DFT results

Formula; Symmetry; Case; measured; Theory; Calculated direct gap Eg,dir [eV]
Ag2PdS2; Cmc21; on the lattice of Na2PdS2; -; r2SCAN+rVV10; 0.742
Mg3HgS4; Cmmm; under +5.4% shear between [100] and [010]; -; optB86b-vdW; 0.195
Ga4P2AsSb; P3m1; -; -; CAM-B3LYP; 2.805
BaSrMo2O8; Pm; (100) plane strained biaxially by -0.8%; BaSrMo2O8 (alloy, I41/a): band gap = 4.71 eV (nanostructure, UV-visible absorption); DSH; 7.654
half-Heusler TaRhSn; -; -; -; hybrid DFT (HSE06); 2.083
CsZnBiF6; P312; (10-10) plane strained biaxially by -0.5%; -; DFT (PBEsol); 4.727
Ga2TeSe; P-6m2; under uniaxial strain of -2.4% in the [11-20] direction; GaTe0.5Se0.5 (alloy, monoclinic, C2/m): band gap = 1.8 eV (nanostructure, photoluminescence); DD-r2SCANH+SOC; 1.250
Zr3SnO8; P-43m; -; -; hybrid DFT (HSE06); 5.843